HfSiC2 in P3m1, No. 156, -2% uniaxial strain parallel to [0001] by r²SCAN → atomic volume 13 Å³ per atom
Cd8Se7Te in C2/m by PET-OMAD-S (machine-learned potential) → bulk modulus B0 63 GPa
GeGa2S4 in I-4m2, No. 119 by GGA-PBEsol → ρ_calc 4.424 g/cm³, mean nearest-neighbor separation 2.402 Å, a-axis length 5.104 Å, unit cell dimension c 9.807 Å, mean Ga-site bond distance (CN = 6) 2.497 Å
NiNaF3 in Pm-3m, No. 221, constrained to the NiHgF3 lattice by r²SCAN → net magnetic moment μ 0.4 Bohr magnetons per atom; vs experimental value: unstrained NiNaF3 (phase not stated): saturation moment per atom 0.0118 μB (in a saturating field, 77 K, weak ferromagnetic moment of canted antiferromagnet)
In2B5P7 in R3m by GGA-PBE → D(E) averaged from about 0.4 eV below to about 0.4 eV above EF 0.223 states/eV per atom
HgV3O7 in R-3, No. 148 by PBE+U → a-axis length 7.879 Å, unit cell dimension c 16.71 Å
Cd4SSeTe2 in Pm, No. 6, at 2 GPa by GGA-PBE → atomic volume 30 Å³ per atom
ZrMoN2 in P-6m2 by PET-MAD-S 1.6 (machine-learned potential) → bulk modulus B0 217 GPa
MgZn2O3 in P3m1, No. 156, +2.25% (0001) biaxial strain by rigid-ion Morse (force field) → atomic volume 12 Å³ per atom
KBiTi2O6 in P4/mmm, No. 123, constrained to the KBiZr2O6 lattice by HSE03 → calculated lowest direct bandgap 2.879 eV; vs experimental value: unstrained K0.5Bi0.5TiO3 (alloy, P4mm): optical gap 3.01 eV (ceramic, direct, (αhν)^2 plot, UV-visible Tauc plot)
Al3BN4 in P-43m, No. 215 by r2SCAN+D4 → bulk modulus B0 235 GPa
WMoS4, sheet, -1.5% biaxial strain in its plane by GGA-PBEsol → hole effective mass (harmonic mean over directions) 0.521 mₑ, energy relative to the unstrained structure 7.872 meV per atom, mean in-plane 2D stress (positive = tensile) -2.856 N/m
ordered Mg0.375Zn0.625S in Pm, No. 6, +2% (100) biaxial strain by DFT-LDA → atomic volume 20 Å³ per atom
Tl3Cu5O4 in C2, No. 5 by HSE → calculated lowest direct bandgap 1.615 eV
K3InCl6 in Fm-3m, No. 225 by GGA-PBEsol → atomic volume 31 Å³ per atom; vs experimental value: K3InCl6 (P21/c): volume 27.65 Å³/atom (295 K, diffraction)
stannite-type Cu2ZnSnS4, -3% uniaxial strain parallel to [001] by GGA-PBE → a-axis length 5.530 Å, unit cell dimension c 10.64 Å, ρ_calc 4.483 g/cm³, mean nearest-neighbor separation 2.341 Å, shortest Zn–neighbor distance in the first coordination shell 2.371 Å, distance from zinc to the furthest atom in its first coordination sphere 2.371 Å; vs experimental value: unstrained Cu2ZnSnS4 (kesterite, I-42m): a = 5.427, c = 10.848 Å (powder, X-ray diffraction), density 4.567 g/cm³ (powder, X-ray density, X-ray diffraction)
CuPt-ordered Ga2PAs in R3m by SevenNet-0+D3(BJ) (machine-learned potential) → lowest optical phonon frequency at Γ (imaginary shown as negative) 73.65 cm-1
BaSnTi2O6 in Amm2, No. 38 by r²SCAN (remark: doubtful) → hole effective mass (harmonic mean over directions) 2.248 mₑ
ordered In0.5Ga0.5P in P3m1, No. 156 by GGA-PBEsol → atomic volume 23 Å³ per atom
ferroelectric LiNbO3, +2.4% (11-20) biaxial strain by GGA-PBE → unit cell dimension c 14.35 Å, ρ_calc 4.360 g/cm³, mean nearest-neighbor separation 1.920 Å, shortest O–neighbor distance in the first coordination shell 1.867 Å, distance from oxygen to the furthest atom in its first coordination sphere 2.315 Å, perpendicular strain ε⊥ along the (11-20) normal -1.402 %; vs experimental value: unstrained LiNbO3 (hexagonal, R3c): a = 5.147, c = 13.862 Å; unstrained LiNbO3 (trigonal 3m, R3c): density 4.64 g/cm³ (single crystal)
TaNb2WO8 in P-1, -2% uniaxial strain along [010] by PET-OMat-S (machine-learned potential) → atomic volume 12 Å³ per atom
Y5Ga2N7 in R3m, No. 160 by PET-OMat-S (machine-learned potential) → single-crystal elastic constant C44 24.25 GPa, Poisson's ratio (Voigt–Reuss–Hill average) 0.360, isotropic aggregate VP 5.705 km s⁻¹, polycrystalline shear wave velocity 2.669 km s⁻¹, Debye temperature (elastic) 350.8 K
TlGaPAs in Pmm2 by r2SCAN+D3(BJ) → atomic volume 25 Å³ per atom
NaFeAs in P4/nmm, +2.4% biaxial strain in the (001) plane, other dimensions held by GGA-PBEsol → mean nearest-neighbor separation 2.557 Å, shortest Fe–neighbor distance in the first coordination shell 2.328 Å, distance from iron to the furthest atom in its first coordination sphere 2.328 Å
TmNi4C4 in P42/n, No. 86 by GGA-PBE → atomic volume 10 Å³ per atom
TiSiO4 in P63mc, +1% biaxial strain in the (0001) plane by HSE → calculated lowest direct bandgap 5.724 eV
NbMoSe4 in Pmma, No. 51, at 2 GPa by optB88-vdW (remark: doubtful) → D(E) averaged from about 0.4 eV below to about 0.4 eV above EF 0.522 states/eV per atom
ZrCuPb2 in P4/nmm, No. 129 by GGA-PBEsol → a-axis length 4.313 Å, unit cell dimension c 9.095 Å, ρ_calc 11.17 g/cm³, mean nearest-neighbor separation 2.865 Å
CrVS4 in P-6m2, No. 187, +0.75% (0001) biaxial strain by PBE+D3(BJ) → perpendicular strain ε⊥ along the (0001) normal -0.293 %
cubic CsPbF3, -0.5% uniaxial strain parallel to [001] by GGA-PBEsol (remark: without LO-TO splitting) → highest-frequency Γ mode without LO–TO splitting 175 cm-1
Hf8C5 in R-3m, -2% biaxial strain in the (0001) plane by GGA-PBEsol → D(E) averaged from about 0.4 eV below to about 0.4 eV above EF 0.414 states/eV per atom, energy relative to the unstrained structure 16.84 meV per atom, mean biaxial stress (tension positive) -8.893 GPa
cubic Laves phase SrPd2 by RPBE (remark: without LO-TO splitting) → highest-frequency Γ mode without LO–TO splitting 185 cm-1